DFT results

Q: What does r2SCAN meta-GGA give for BaB8O6 (space group C2/m)?
A: The E_f is -1.72 eV per atom.

Task: estimate the r2SCAN meta-GGA result for Ta3C2N (space group R-3m, #166).
Answer: E_f -0.87 eV per atom

Task: estimate the r2SCAN+rVV10 result for ZrTe4 (space group P4/mcc, #124).
Answer: E_f -0.66 eV per atom

Task: estimate the r2SCAN+rVV10 result for BiAlTe (space group R-3m, #166).
Answer: E_f -0.24 eV per atom

Q: What does r2SCAN meta-GGA give for NaCaPd2H4 (space group P4/mmm, #123)?
A: The E_f is -0.48 eV per atom.

Q: What does r2SCAN+rVV10 give for Ba3GaS4Br (space group I4/mcm, #140)?
A: The E_f is -2.10 eV per atom.

Task: estimate the r2SCAN meta-GGA result for Rh3HgInS2 (space group R-3m, #166).
Answer: E_f -0.43 eV per atom

Task: estimate the DFT (PBEsol) result for Cs2NaRhF6 (space group Fm-3m, #225).
Answer: E_f -2.38 eV per atom

Q: What does r2SCAN meta-GGA give for MgRuB4 (space group Cmmm)?
A: The E_f is -0.24 eV per atom.

Task: estimate the r2SCANh result for BaVO3F (space group Pnma, #62).
Answer: E_f -3.15 eV per atom

Q: What does r2SCAN+rVV10 give for YGeS (space group P4/nmm, #129)?
A: The E_f is -1.56 eV per atom.

In the lab, YAl3 (P63/mmc) shows a formation enthalpy of -186 kJ/mol (give or take 0.019, at 298 K, by high-temperature Calvet calorimetry).
Task: estimate the r2SCAN meta-GGA result for D019 yttrium trialuminide.
Answer: E_f -0.47 eV per atom